DFT results

According to r2SCAN-L, rhombohedral Sn5Ge4Si (R3m, No. 160) has a calculated E_gap of 0.00 eV. According to DFT (LDA), NaCl-type NaBr (-1% [110] uniaxial strain) has a calculated E_gap of 4.04 eV. In experiments on unstrained NaBr (Fm-3m), the band gap is 7.1 eV. According to DFT-HSE06, tetragonal LaLuCu2O2Se2 (P4mm, No. 99) has a calculated E_gap of 2.07 eV. According to DFT-PBEsol, LaCu2Si2 (Fmmm) has a calculated E_gap of 0.00 eV. In experiments on LaCu2Si2 (ThCr2Si2 type, I4/mmm), the band gap is 0 eV (a metal, no gap). According to HISS, L12 Pt3Ni has a calculated E_gap of 0.00 eV. According to DSH, TlAlPAs (P-4m2) has a calculated E_gap of 0.89 eV. According to r2SCAN+rVV10, monoclinic SrCu2SiSe2Te2 (C2, No. 5) has a calculated E_gap of 0.94 eV. At the HSEsol+SOC level, tetragonal Sr2Cu2InSi (P4mm, No. 99) shows a calculated E_gap of 0.00 eV. According to TASK, triclinic BiSb3P4Te4 (P1, No. 1) has a calculated E_gap of 0.83 eV. At the DFT-HSE06 level, cubic GeTe shows a calculated E_gap of 0.72 eV. In the lab, GeTe (amorphous) shows an optical gap of 0.7 eV (amorphous). At the DFT-HSE06 level, orthorhombic Cu2SiSe2Te (Imm2, No. 44) shows a calculated E_gap of 0.95 eV. According to HISS+SOC, monoclinic Cd2Zr3O8 (C2/m, No. 12) (uniaxial [001] strain of -2.4%, laterally clamped) has a calculated E_gap of 5.87 eV.